Calculated properties

Crystal & Symmetry & Theory & Remark & Result & experimental value \\
\hline
GaAl3Sb4 & P-43m & PET-OMAD-S (machine-learned potential) & - & modulus of rigidity (Hill average) 28.60 GPa; E_Hill 71.36 GPa; alloy formation enthalpy from the F-43m parent compounds GaSb and AlSb 2.940 meV/atom; ν_VRH 0.248; calculated Vickers hardness (empirical relation) 4.319 GPa; longitudinal wave velocity of the polycrystalline aggregate 4.321 km/s & - \\
BiAu3Ag2 & R32 & PET-OMat-S (machine-learned potential) & - & modulus of rigidity (Hill average) 20.74 GPa; E_Hill 57.90 GPa; c11 104.5 GPa; c12 75.63 GPa; c13 88.03 GPa; c33 143.6 GPa & - \\
Zn2AsBr & R3m & PET-OMAD-S+D3(BJ) (machine-learned potential) & - & modulus of rigidity (Hill average) 16.27 GPa; E_Hill 43.04 GPa; c11 97.09 GPa; c12 52.90 GPa; c13 12.59 GPa; c33 50.84 GPa & - \\
InAlN2 & P-4m2 & GGA-PBEsol & - & modulus of rigidity (Hill average) 78.41 GPa; E_Hill 203.6 GPa; alloy formation enthalpy from the F-43m parent compounds InN and AlN 49.48 meV/atom; ν_VRH 0.298; longitudinal wave velocity of the polycrystalline aggregate 7.027 km/s; polycrystalline shear wave velocity 3.770 km/s & - \\
Re4KRbAs4 & C2/m & PET-OMat-S (machine-learned potential) & doubtful: it relaxed to a cell whose proportions differ from the given one's by over 8% & modulus of rigidity (Hill average) 32.94 GPa; E_Hill 86.17 GPa; ν_VRH 0.308; longitudinal wave velocity of the polycrystalline aggregate 3.737 km/s; polycrystalline shear wave velocity 1.968 km/s; Debye temperature from elastic constants 230.9 K & - \\
Zn4S3O & P-43m & BLYP & doubtful: the differences between the cells may be largely numerical noise or rounding & modulus of rigidity (Hill average) 35.25 GPa; E_Hill 91.54 GPa & - \\
B3 aluminum arsenide & - & MACE-MPA-0 (machine-learned potential) & - & modulus of rigidity (Hill average) 35.29 GPa; E_Hill 93.08 GPa; c11 114.8 GPa; c12 71.03 GPa; c44 48.63 GPa & shear modulus = 42.4 GPa, Young's modulus = 116 GPa, C11 = 119.3 GPa (zinc blende, 300 K), C12 = 57.5 GPa (zincblende), C44 = 57 GPa (zincblende, 298 K) \\
MnZnSe2 & P-3m1 & MACE-MPA-0 (machine-learned potential) & - & modulus of rigidity (Hill average) 15.21 GPa; E_Hill 42.36 GPa; c11 94.54 GPa; c12 57.45 GPa; c13 45.02 GPa; c33 109.0 GPa & - \\
Cd4SeS3 & P-43m & r²SCAN & - & modulus of rigidity (Hill average) 16.55 GPa; E_Hill 45.33 GPa; alloy formation enthalpy from the F-43m parent compounds CdSe and CdS 4.455 meV/atom; ν_VRH 0.369; longitudinal wave velocity of the polycrystalline aggregate 4.030 km/s; polycrystalline shear wave velocity 1.833 km/s & - \\
SnGe2SiO8 & P-1 & MACE-MPA-0+D3(BJ) (machine-learned potential) & - & modulus of rigidity (Hill average) 133.3 GPa; E_Hill 334.2 GPa; highest Γ-point phonon frequency of the simulation cell 820.5 cm⁻¹; alloy formation enthalpy from the C2/m parent compounds Ge3SiO8 and Sn3SiO8 30.96 meV/atom & - \\
zinc-blende gallium arsenide & - & optB88-vdW & - & modulus of rigidity (Hill average) 38.81 GPa; E_Hill 95.21 GPa; c11 94.40 GPa; c12 39.92 GPa; c44 49.19 GPa; ν_VRH 0.227 & shear modulus = 48.8 GPa (zincblende, isotropic polycrystal average), Young's modulus = 117 GPa, C11 = 118.8 GPa (single crystal, 298 K, adiabatic), C12 = 53.8 GPa (cubic, single crystal), C44 = 59.4 GPa (zinc blende), Poisson's ratio = 0.24 \\
zinc-blende gallium nitride & F-43m & revPBE & - & modulus of rigidity (Hill average) 95.51 GPa; E_Hill 242.3 GPa; c11 249.9 GPa; c12 136.9 GPa; c44 135.8 GPa; ν_VRH 0.269 & C11 = 285 GPa (4.7 K, picosecond acoustics); GaN (F-43m): Young's modulus = 293 GPa (film, Berkovich nanoindentation), C12 = 149 GPa (film, 515 nm, 295 K, surface Brillouin scattering), C44 = 157.7 GPa (film, 515 nm, 295 K, surface Brillouin scattering); GaN (P63mc): Poisson's ratio = 0.23 (biaxial strain, survey of literature data, x-ray lattice strain); GaN (wurtzite, P63mc): shear modulus = 121 GPa (single crystal, indentation) \\
NbTaTiC3 & P3m1 & PET-MAD-S 1.6 (machine-learned potential) & - & modulus of rigidity (Hill average) 161.1 GPa; E_Hill 394.0 GPa; c11 441.9 GPa; c12 113.7 GPa; c13 156.0 GPa; c33 396.6 GPa & - \\
PtZrHf2S8 & P-1 & r²SCAN+D3(BJ) & - & modulus of rigidity (Hill average) 24.54 GPa; E_Hill 60.34 GPa; ν_VRH 0.229 & - \\
HgCdTe2 & P-4m2 & GGA-PBEsol & doubtful & modulus of rigidity (Hill average) 11.62 GPa; E_Hill 31.89 GPa; ν_VRH 0.372; longitudinal wave velocity of the polycrystalline aggregate 2.887 km/s; polycrystalline shear wave velocity 1.302 km/s; Debye temperature from elastic constants 134.4 K & - \\
Ti2ZrHfSi8 & Cm & SevenNet-0 (machine-learned potential) & - & modulus of rigidity (Hill average) 45.62 GPa; E_Hill 122.6 GPa; highest Γ-point phonon frequency of the simulation cell 370.7 cm⁻¹; alloy formation enthalpy from the Amm2 parent compounds HfTiSi4 and ZrTiSi4 -0.331 meV/atom & - \\
Pb2SnLa & P4/mmm & GGA-PBE & - & modulus of rigidity (Hill average) 22.48 GPa; E_Hill 58.58 GPa; highest Γ-point phonon frequency of the simulation cell 119.3 cm⁻¹; alloy formation enthalpy from the Pm-3m parent compounds LaPb3 and LaSn3 5.826 meV/atom; ν_VRH 0.303; longitudinal wave velocity of the polycrystalline aggregate 2.919 km/s & - \\
Zn3PdNi3La2Ge3 & P3m1 & PET-OMat-S (machine-learned potential) & - & modulus of rigidity (Hill average) 39.80 GPa; E_Hill 104.6 GPa; highest Γ-point phonon frequency of the simulation cell 268.4 cm⁻¹; alloy formation enthalpy from the P6/mmm parent compounds La2Pd4Zn3Ge3 and La2Ni4Zn3Ge3 9.017 meV/atom & - \\
Ga2AlSbAs2 & Cm & PET-OMAD-S (machine-learned potential) & - & modulus of rigidity (Hill average) 33.81 GPa; E_Hill 85.18 GPa; highest Γ-point phonon frequency of the simulation cell 339.8 cm⁻¹; alloy formation enthalpy from the Cm parent compounds Ga2AlSb3 and Ga2AlAs3 12.44 meV/atom & - \\
Cr2Nb2CN & P4mm & SevenNet-0 (machine-learned potential) & - & modulus of rigidity (Hill average) 72.37 GPa; E_Hill 198.5 GPa; c11 341.9 GPa; c12 273.1 GPa; c13 191.1 GPa; c33 337.1 GPa & - \\
SnGeSi2O8 & C2 & rigid-ion Morse (force field) & - & modulus of rigidity (Hill average) 22.32 GPa; E_Hill 26.85 GPa; highest Γ-point phonon frequency of the simulation cell 1068 cm⁻¹ & - \\
Pb4TeSe3 & R3m & LDA & - & modulus of rigidity (Hill average) 21.52 GPa; E_Hill 55.89 GPa; c11 84.42 GPa; c12 29.99 GPa; c13 33.89 GPa; c33 57.21 GPa & - \\
Zn2SiGeN4 & Pc & PET-MAD-S 1.6 (machine-learned potential) & - & modulus of rigidity (Hill average) 112.2 GPa; E_Hill 281.5 GPa; highest Γ-point phonon frequency of the simulation cell 860.2 cm⁻¹; alloy formation enthalpy from the Pna21 parent compounds ZnGeN2 and ZnSiN2 4.208 meV/atom & - \\
Fe3Mn & Pm-3m & PET-OMat-S (machine-learned potential) & - & modulus of rigidity (Hill average) 68.84 GPa; E_Hill 142.2 GPa; highest Γ-point phonon frequency of the simulation cell 245.7 cm⁻¹; alloy formation energy referenced to the Fm-3m phases of iron and manganese -15.00 meV/atom; ν_VRH 0.033; longitudinal wave velocity of the polycrystalline aggregate 4.131 km/s & - \\